{"formula": "InAlSb2", "sg": "I-42d", "case": "(110) surface, 9.0 Å film", "xc": "revPBE+D3(BJ)", "ionization potential (IP) [eV]": 4.50}
{"formula": "BiAsSeTe2", "case": "two-dimensional crystal", "xc": "DFT-PBEsol", "remark": "doubtful", "ionization potential (IP) [eV]": 5.47}
{"formula": "MgSnN2", "sg": "P3m1", "case": "(11-20) surface, 6.9 Å film", "xc": "vdW-DF2", "ionization potential (IP) [eV]": 5.37}
{"formula": "B1 AgBr", "case": "(001) facet, 8.8-Å-thick slab", "xc": "PBE+D3(BJ)", "ionization potential (IP) [eV]": 5.33, "experiment": "AgBr (Fm-3m): ionisation energy = 6 eV (p-type)"}
{"formula": "tetragonal HfO2", "case": "(100) facet, 10.7-Å-thick slab", "xc": "DFT-PBE", "ionization potential (IP) [eV]": 5.66}
{"formula": "ilmenite-type ZnTiO3", "case": "(0001) facet, 9.2-Å-thick slab", "xc": "WC", "ionization potential (IP) [eV]": 6.52}
{"formula": "ZnCl2", "sg": "Pna21", "case": "(010) surface, 7.8 Å film", "xc": "DFT-PBEsol", "ionization potential (IP) [eV]": 7.54}
{"formula": "3C-GaP", "case": "(110) facet, 15.4-Å-thick slab", "xc": "HSE06@PBE", "ionization potential (IP) [eV]": 5.74, "experiment": "ionisation energy = 5.98 eV (single crystal, (110) face, 1x1 surface)"}
{"formula": "NaAlAsI", "sg": "Fmmm", "case": "(110) facet, 5.9-Å-thick slab", "xc": "DFT-PBE", "ionization potential (IP) [eV]": 4.43}
{"formula": "BaCl2", "case": "(001) film, about 9 Å thick", "xc": "optB88-vdW", "ionization potential (IP) [eV]": 7.10}
{"formula": "CdZnSSe", "sg": "P3m1", "case": "(11-20) facet, 4.1-Å-thick slab", "xc": "DFT-PBE", "ionization potential (IP) [eV]": 6.11}
{"formula": "rock-salt SnSe", "sg": "Fm-3m", "case": "(110) surface, 8.4 Å film", "xc": "DFT-PBEsol", "ionization potential (IP) [eV]": 4.56, "experiment": "SnSe (orthorhombic (GeS-type, Pnma)): ionisation energy = 4.92 eV ((100) face, XPS secondary cut-off)"}
{"formula": "As2S3", "sg": "P2_1/c", "case": "two-dimensional crystal, 1 monolayer", "xc": "PBE+D3(BJ)", "ionization potential (IP) [eV]": 5.80}
{"formula": "ordered AlSe0.5S0.5", "sg": "Pmn2_1", "case": "(100) facet, 11.2-Å-thick slab", "xc": "DFT-r2SCAN", "ionization potential (IP) [eV]": 5.49}
{"formula": "alpha-quartz SiO2", "sg": "P3_121", "case": "(0001) facet, 5.5-Å-thick slab", "xc": "LAK", "ionization potential (IP) [eV]": 8.65, "experiment": "SiO2 (amorphous): ionisation energy = 9.4 eV"}
{"formula": "zinc-blende MgTe", "case": "(110) facet, 16.1-Å-thick slab", "xc": "DFT (LDA)", "ionization potential (IP) [eV]": 6.00}